DFT results

When BaAg2GeS4 (I-42m) ((001) plane strained biaxially by +3%) is calculated with PBE (remark: doubtful: the gap is so narrow that the bands may be inverted), the electron effective mass m* is 0.19 m0.
When LiAgSe (P4/nmm) ((001) plane strained biaxially by -1%) is calculated with PBEsol (remark: doubtful: the k-mesh, or the interpolation on it, may be too coarse), the c-axis lattice parameter is 6.576 angstrom, the mass density is 6.295 g/cm^3, the average nearest-neighbor distance is 2.595 angstrom, the distance from silver to the closest atom in its first coordination shell is 2.695 angstrom, the maximum distance from Ag to its first-shell neighbors is 3.008 angstrom and the lattice strain Δd/d0 of the (001) planes is 0.869 %.
When MnP-type NiSi (Pnma) (-3% biaxial strain in the (001) plane) is calculated with PBE (remark: doubtful), the strain-induced change in total energy is 20.70 meV/atom.
We ran GW (G₀W₀@PBE) on lithium hydroxide (P4/nmm) and found that its theoretical bandgap energy is 7.48 eV.
When CsLiSnN2 (P-4m2) ((001) plane strained biaxially by -0.5%) is calculated with PBEsol, the theoretical bandgap energy is 0.60 eV.
We ran PBEsol on TiHf2NbO8 (Pmmm) ((100) plane strained biaxially by -2.4%) and found that its largest on-site spin moment is 0.291 μB and its ⟨σ∥⟩ (tension positive) is -9.370 GPa.
When AsTaF8 (Cmmm) is calculated with r2SCAN, the theoretical Eg^dir is 3.062 eV.
When a sheet of HfSnSeS3 (-2% uniaxial strain along a shortest lattice vector) is calculated with CHGNet 0.3.0 (machine-learned potential), the strain-induced change in total energy is 1.234 meV/atom and the uniaxial stress (tension positive) is -0.506 N/m.
When ordered InSe0.5S0.5 (Cm) is calculated with PBE+D3(BJ), the theoretical bandgap energy is 0.53 eV.
We ran PBEsol on InGaAl2N4 (P3m1) (-0.5% uniaxial strain along [1-100]) and found that its theoretical Eg^dir is 1.196 eV.
In the lab, NiS (P63/mmc) shows a volume of 13.71 Å³/atom (300 K, diffraction). When α-nickel monosulfide (initial structure: P-3m1) is calculated with MACE-MPA-0 (machine-learned potential), the V/N is 13.5 Å^3/atom.
We ran PBE on MnNiAlSn (F-43m) and found that its ΔHf is 0.15 eV/atom.
We ran SevenNet-l3i5+D3(BJ) (machine-learned potential) on GaAl2As3 (Imm2) and found that its ΔHf is -0.40 eV/atom.
In the lab, CeAg2Ge2 (I4/mmm) shows an ordered moment of 1.5 μB (for Ce). When CeAg2Ge2 (I4/mmm) is calculated with LDA (VWN), the largest on-site spin moment is 0.716 μB.
When a two-dimensional crystal of FeNbSe4 is calculated with LDA (VWN), the density of states within about 0.2 eV of the Fermi energy is 0.271 states/eV per atom.
We ran r2SCAN on ordered CaSe0.5Te0.5 (P-6m2) (keeping the Mn2SeTe lattice) and found that its theoretical Eg^dir is 1.828 eV.
We ran optB88-vdW on Hf2CN (Pmmn) ((100) plane strained biaxially by -1.6%) and found that its density of states within about 0.2 eV of the Fermi energy is 0.190 states/eV per atom, its strain-induced change in total energy is 11.60 meV/atom and its ⟨σ∥⟩ (tension positive) is -9.843 GPa.
When TiHfCO (R3m) is calculated with PBEsol, the ΔHf is -1.88 eV/atom.
We ran LAK on IrCuAl2 (P4/mmm) and found that its density of states within about 0.2 eV of the Fermi energy is 0.256 states/eV per atom and its average band velocity magnitude at EF is 6.994 10⁵ m/s.
We ran PET-OMAD-S (machine-learned potential) on WTaRh3Al7 (P312) (remark: without LO-TO splitting) and found that its highest-frequency Γ mode without LO–TO splitting is 379 cm^-1.
When ordered Sn0.75Si0.25O2 (Pmmm) is calculated with PBEsol (remark: doubtful: it includes the strain energy of another functional's geometry), the ΔHf is -1.90 eV/atom.
We ran PBEsol on Co3Sn3Si (Cm) (+2% (001) biaxial strain, out-of-plane dimension fixed) and found that its density of states within about 0.2 eV of the Fermi energy is 0.635 states/eV per atom, its strain-induced change in total energy is 10.73 meV/atom and its ⟨σ∥⟩ (tension positive) is 5.109 GPa.
We ran AM05 on Ti2CN (P4/mmm) and found that its density of states within about 0.2 eV of the Fermi energy is 0.303 states/eV per atom and its average band velocity magnitude at EF is 6.190 10⁵ m/s.
When ZrSnS4 (P-3m1) is calculated with PBE+D3(BJ), the ΔHf is -1.10 eV/atom.
We ran PBEsol on TiMoN2 (P-6m2) (remark: without LO-TO splitting) and found that its highest-frequency Γ mode without LO–TO splitting is 650 cm^-1.
As measured, unstrained HgS (P3221) has a volume of 23.55 Å³/atom (diffraction). We ran PBE+D3(BJ) on alpha-mercuric sulfide ((10-10) plane strained biaxially by -1.5%) and found that its V/N is 23.4 Å^3/atom.
We ran SevenNet-l3i5 (machine-learned potential) on K2TaNbO6 (P4/mmm) and found that its V/N is 13.2 Å^3/atom.
When ordered Ge0.75Si0.25 (C2/m) ((100) plane strained biaxially by +0.8%) is calculated with Tersoff (force field), the strain-induced change in total energy is 1.652 meV/atom and the ⟨σ∥⟩ (tension positive) is 1.495 GPa.
When YSc2Ga2N5 (R-3m) is calculated with PBE (remark: doubtful: it includes the strain energy of another functional's geometry), the ΔHf is -1.03 eV/atom.
When Ge5Si (Imm2) (-3% [100] uniaxial strain, lateral dimensions fixed) is calculated with GFN1-xTB (tight binding), the strain-induced change in total energy is 9.074 meV/atom and the applied uniaxial stress (σ > 0 for tension) is -4.140 GPa.
When Al2PAs (R3m) is calculated with PET-OMat-S (machine-learned potential), the polycrystalline shear modulus in the Voigt-Reuss-Hill approximation is 42.63 GPa, the VRH Young's modulus is 107.2 GPa, the second-order elastic constant C11 is 138.2 GPa, the second-order elastic constant C12 is 45.38 GPa, the second-order elastic constant C13 is 37.18 GPa and the second-order elastic constant C33 is 147.5 GPa.
We ran PBEsol on TiPd2Ag (Fm-3m) (remark: without LO-TO splitting) and found that its highest-frequency Γ mode without LO–TO splitting is 199 cm^-1.